DFT-PBEsol run on ordered In₀.₂Ga₀.₈P [R3m, No. 160] finished: average volume per atom = 21.4 Å^3/atom
SevenNet-l3i5 (machine-learned potential) run on CoCuGaSb [Pmc2₁, No. 26] finished: average volume per atom = 15.8 Å^3/atom
DFT-PBE run on TiZr2O6 [I4/mmm] finished: average volume per atom = 10.6 Å^3/atom
PET-MAD-S 1.6 (machine-learned potential) run on Cd₃HgTe₆Zn₂ [P3m1, No. 156], P = 6 GPa finished: average volume per atom = 29.4 Å^3/atom
rigid-ion Morse (force field) run on Ca₂O₆TiZr [P4/mmm, No. 123], P = 3 GPa finished: average volume per atom = 12.6 Å^3/atom
PET-OMAD-S (machine-learned potential) run on BiSe₂Tl [R3̄m, No. 166], +1.2% equibiaxial strain in (0001) finished: average volume per atom = 28.8 Å^3/atom
PET-OMat-S (machine-learned potential) run on FeMo2 [P-3m1], P-3m1 order with 42% unlike pairs finished: average volume per atom = 14.4 Å^3/atom
DFT-PBE run on β-TaNO [P21/c], +1% uniaxial strain along [100] finished: average volume per atom = 10.9 Å^3/atom; vs lab value: unstrained TaNO (P21/c): volume 10.66 Å³/atom (diffraction)
PET-OMAD-S (machine-learned potential) run on Ge₃NbSi₃W₂ [I4mm, No. 107], +1% equibiaxial strain in (100) finished: average volume per atom = 14.7 Å^3/atom
PET-OMat-S (machine-learned potential) run on Al₅Nb [P6₃22, No. 182] finished: average volume per atom = 16.3 Å^3/atom
DFT-PBEsol run on KNiPS₄ [P4₂/mnm, No. 136], +1% equibiaxial strain in (001) finished: average volume per atom = 26.4 Å^3/atom
PET-OMat-S+D3(BJ) (machine-learned potential) run on InN₃ScY [Cmmm, No. 65] finished: average volume per atom = 12.9 Å^3/atom
PET-OMat-S (machine-learned potential) run on Cu₂HfMgSe₄ [P3̄m1, No. 164] finished: average volume per atom = 24.0 Å^3/atom
DFT-PBEsol run on CoNi3Sn4 [R3] finished: average volume per atom = 15.6 Å^3/atom
PET-OMAD-S (machine-learned potential) run on N₃PW [Amm2, No. 38], -1% equibiaxial strain in (010) finished: average volume per atom = 13.2 Å^3/atom
DFT-PBEsol run on BaCaO₆TiZr [F4̄3m, No. 216] finished: average volume per atom = 13.0 Å^3/atom
r2SCAN+rVV10 run on LiPt₂Sn [Fm3̄m, No. 225] finished: average volume per atom = 15.5 Å^3/atom
PBE+U run on CsF₇FeZr [Cmcm, No. 63] finished: average volume per atom = 16.1 Å^3/atom
AM05 run on SiTi [Cmmm, No. 65] finished: average volume per atom = 14.1 Å^3/atom
MACE-MPA-0 (machine-learned potential) run on O₅TiW [I4mm, No. 107], P = 8 GPa finished: average volume per atom = 16.8 Å^3/atom
DFT-PBE run on B1 TeZn finished: average volume per atom = 24.1 Å^3/atom; vs lab value: TeZn (F-43m): volume 28.08 Å³/atom (diffraction)
PET-OMat-S (machine-learned potential) run on Al₄C₂Ge [R3m, No. 160] finished: average volume per atom = 14.5 Å^3/atom
DFT-PBE run on BiMg₃Sb [P3m1, No. 156], +0.8% equibiaxial strain in (0001) finished: average volume per atom = 28.4 Å^3/atom
PET-OMat-S (machine-learned potential) run on ordered Ta₀.₇₅Nb₀.₂₅C [Cmmm, No. 65], under uniaxial strain of +3% in the [001] direction finished: average volume per atom = 11.4 Å^3/atom